molybdenum ditelluride [P63/mmc] by HSE06+D3 -> calculated least direct gap 1.34 eV, calculated band gap with spin-orbit coupling 0.86 eV, density 8.48 g/cm³, energy above competing phases -120 meV/atom [measured: smallest direct gap 1.03 eV (room-temperature photoluminescence), band gap 0.85 eV (ionic gate spectroscopy), density 7.7 g/cm³ (hexagonal, 298 K)]
LiInSi2O6 [C2/c] by HSE06 -> calculated least direct gap 5.84 eV, calculated band gap with spin-orbit coupling 5.69 eV
spinel MnFe2O4 [Fd-3m] by HSE06 -> calculated least direct gap 1.64 eV, density 4.97 g/cm³, energy above competing phases -37 meV/atom [measured: density 5.03 g/cm³ (spinel)]
alpha-cadmium sulfate by HSE06 -> calculated least direct gap 5.57 eV
InNb3O9 [P21/m] by HSE06 -> calculated least direct gap 4.13 eV, calculated band gap with spin-orbit coupling 4.03 eV
tetragonal silicon disulfide by HSE06 -> calculated least direct gap 4.42 eV, density 2.26 g/cm³, energy above competing phases 55 meV/atom [measured: SiS2 (Ibam): density 2020 kg/m³ (298 K)]
DyWB4 [Pbam] by HSE06 (remark: 4f levels left out) -> calculated least direct gap 0.53 eV
MgIn2Ge3Te2 [C2] by HSE06 -> calculated least direct gap 0.83 eV, calculated band gap with spin-orbit coupling 0.73 eV
CuCd2GaS4 [I-42m] by HSE06 -> calculated least direct gap 1.91 eV, calculated band gap with spin-orbit coupling 1.90 eV, density 4.57 g/cm³, energy above competing phases 23 meV/atom
double perovskite Sr2MgUO6 by HSE06 -> calculated least direct gap 4.12 eV, calculated band gap with spin-orbit coupling 3.80 eV, density 6.46 g/cm³, energy above competing phases 28 meV/atom
Be2Sn2AsP3 [C2] by HSEsol -> calculated least direct gap 1.48 eV, density 4.42 g/cm³, energy above competing phases 14 meV/atom
Ba5SrO6 [C2/m] by HSE06 -> calculated least direct gap 3.48 eV, calculated band gap with spin-orbit coupling 3.44 eV
Li2SrSe2 [P-3m1] by HSE06 -> calculated least direct gap 4.13 eV, calculated band gap with spin-orbit coupling 3.67 eV
rhombohedral lead metaniobate [R3m] by HSE06 -> calculated least direct gap 4.04 eV
Ca4As3 [Pbam] by HSE06 -> calculated least direct gap 1.40 eV, calculated band gap with spin-orbit coupling 1.11 eV
CaGaAlSe4 [P4/nbm] by HSE06 -> calculated least direct gap 3.47 eV
Hg3BeTe4 [P-43m] by HSE06 -> calculated least direct gap 0.92 eV, calculated band gap with spin-orbit coupling 0.62 eV
GeSb2Se4 [R-3m] by HSE06 -> calculated least direct gap 0.19 eV, calculated band gap with spin-orbit coupling 0.07 eV
CsSc2Br6 [C2/m] by HSE06 -> calculated least direct gap 1.58 eV
NaNd3MnTi3O12 [P1] by HSE06 (remark: 4f levels left out) -> calculated least direct gap 2.43 eV
La3InO6 [Cmc21] by HSE06 -> calculated least direct gap 4.42 eV, calculated band gap with spin-orbit coupling 4.24 eV
Ti3V2O9 [C2/c] by HSE06 -> calculated least direct gap 2.35 eV, density 4.50 g/cm³, energy above competing phases 30 meV/atom [measured: density 4.48 g/cm³ (schreyerite, calculated from X-ray cell)]
PbHfO4 [I41/a] by HSE06 -> calculated least direct gap 2.90 eV
GeAs2Se4 [R-3m] by HSE06 -> calculated least direct gap 0.59 eV, calculated band gap with spin-orbit coupling 0.53 eV
Bi2SeS2 [Pnma] by HSE06 -> calculated least direct gap 1.81 eV, calculated band gap with spin-orbit coupling 1.34 eV, density 6.87 g/cm³, energy above competing phases 6 meV/atom
CuZn2GaTe4 [I-42m] by HSE06 -> calculated least direct gap 1.70 eV, calculated band gap with spin-orbit coupling 1.44 eV
AlSiCN [P3m1] by HSE06 -> calculated least direct gap 5.36 eV
CuAlTeS [Cc] by HSE06 -> calculated least direct gap 2.50 eV, calculated band gap with spin-orbit coupling 2.44 eV
K2Ga3 [I4/mmm] by HSE06 -> calculated least direct gap 0.88 eV
Cu2CdGeTe2S2 [Fmm2] by HSE06 -> calculated least direct gap 0.80 eV
barium thiosilicate [Pnma] by HSE06 -> calculated least direct gap 4.09 eV, calculated band gap with spin-orbit coupling 4.08 eV
half-Heusler lithium zinc phosphide by HSE06 -> calculated least direct gap 2.65 eV